First-principles data

Within GW (G₀W₀@HSE06), In3ScO6 [R-3] (on the lattice of Y3ScO6) is found to have a calculated minimum direct band gap of 3.360 eV. Sb2SSeTe [No. 11] was studied in HSE06+D3(BJ), where its calculated minimum direct band gap equals 0.642 eV. Within HSE12s, GeS [P3m1] is found to have a calculated minimum direct band gap of 2.438 eV. Measurements on GeS (Pnma) find a smallest direct gap of 1.6 eV (single crystal, room-temperature absorption). GaAl4P2As3 [No. 119] (-1.5% axial strain in the [110] direction) was studied in LAK, where its calculated minimum direct band gap equals 2.183 eV. Within HSE06, LuAP [No. 11] is found to have a calculated minimum direct band gap of 6.029 eV. Al5P4Sb [No. 119] was studied in HSE06, where its calculated minimum direct band gap equals 1.570 eV. LiSr2AgAs2 [No. 187] (at the lattice parameters of LiSr2AgP2) was studied in AM05, where its calculated minimum direct band gap equals 0.526 eV. zinc-blende cadmium telluride [No. 216] ((110) biaxial strain, ε_∥ = +2%, ε_⊥ = 0) was studied in vdW-DF-cx, where its calculated minimum direct band gap equals 0.398 eV. In the lab, unstrained CdTe (F-43m) shows a band gap of 1.5 eV (bulk). Within HSE06, Y2ScInN4 [No. 65] (-1% axial strain in the [010] direction) is found to have a calculated minimum direct band gap of 1.889 eV, an E_strain of 1.118 meV atom⁻¹ and a tension-positive uniaxial stress of -2.577 GPa. Mg2Cd3ZnO6 [C2] was studied in DD-RSH-CAM, where its calculated minimum direct band gap equals 4.045 eV. Within PBEsol, MgCd5Te6 [No. 21] (+3% shear, axes [010] and [001]) is found to have a calculated minimum direct band gap of 0.838 eV. GaHBr [Immm] was studied in HISS, where its calculated minimum direct band gap equals 3.135 eV. P4SeS [No. 2] was studied in PBE0+SOC, where its calculated minimum direct band gap equals 1.792 eV. Within DD-r2SCANH, strontium gallate [No. 4] is found to have a calculated minimum direct band gap of 6.422 eV. Mg3HgO4 [C2/m] was studied in DD-r2SCANH, where its calculated minimum direct band gap equals 3.629 eV. Cs2PbCl2At2 [I4/mmm] (-2% uniaxial strain along [110]) was studied in PBEsol, where its calculated minimum direct band gap equals 2.095 eV. Within HSE06, GaScIn2N4 [I4/mmm] (at 8 GPa) is found to have a calculated minimum direct band gap of 2.965 eV. Cs3KLi2P2 [No. 6] was studied in HSE06, where its calculated minimum direct band gap equals 1.645 eV. CsVN2 [Fd-3m] was studied in WC, where its calculated minimum direct band gap equals 0.587 eV. Pb2AlTaO6 [No. 123] was studied in r2SCANh, where its calculated minimum direct band gap equals 2.555 eV. Within PBEsol, MgZn3O4 [No. 47] is found to have a calculated minimum direct band gap of 1.373 eV. Measurements on MgZn3O4 (alloy, P63mc) find a band gap of 3.83 eV (film, optical absorption). MgO2 [Pa-3] (-1.5% uniaxial strain along [001]) was studied in r2SCAN, where its calculated minimum direct band gap equals 4.811 eV. Measurements on MgO2 (Pa-3) find an optical gap of 4.41 eV (nanostructure, UV-Vis absorption). GeSb2Se4 [No. 166] (P = 1 GPa) was studied in HISS+SOC, where its calculated minimum direct band gap equals 0.299 eV. KBaBiI6 [P312] was studied in LDA, where its calculated minimum direct band gap equals 2.758 eV. Within DD-r2SCANH, CdTiBr6 [No. 148] is found to have a calculated minimum direct band gap of 2.731 eV. tungsten(VI) oxide [No. 14] (+1.2% shear, axes [001] and [010]) was studied in M06-SX, where its calculated minimum direct band gap equals 3.723 eV. When unstrained WO3 (monoclinic, P21/c) is measured, the band gap is 2.8 eV. Within DD-PBE0, 2H-molybdenum ditelluride [No. 194] (biaxially strained by +1% in the (0001) plane) is found to have a calculated minimum direct band gap of 1.161 eV. When unstrained MoTe2 (P63/mmc) is measured, the smallest direct gap is 1.03 eV (room-temperature photoluminescence). magnesium orthosilicate [No. 227] (biaxially strained by +3% in the (110) plane) was studied in r2SCAN, where its calculated minimum direct band gap equals 5.310 eV. In experiments on unstrained Mg2SiO4 (forsterite, Pnma), the band gap is 8.7 eV (300 K, normal-incidence specular reflectance). Within HSE06+D3(BJ), Sn3SeS5 [No. 156] (biaxially strained by -0.75% in the (0001) plane) is found to have a calculated minimum direct band gap of 2.152 eV, an E_strain of 1.330 meV atom⁻¹ and an average in-plane stress (tensile positive) of -1.298 GPa. Ag2Al2STeSe2 [No. 5] (biaxially strained by -0.5% in the (001) plane) was studied in B1WC, where its calculated minimum direct band gap equals 2.239 eV. half-Heusler YPdSb (biaxially strained by -1.2% in the (001) plane) was studied in optB86b-vdW, where its calculated minimum direct band gap equals 0.992 eV. Within HSE03, Ag2CdTiTe4 [I-42m] is found to have a calculated minimum direct band gap of 1.314 eV.